Zr2Ga (P63/mmc)
functional: r²SCAN+D3(BJ)
volume per atom: 19.6 Å³/atom
lab value: Zr2Ga (I4/mcm): volume = 20.39 Å³/atom (diffraction)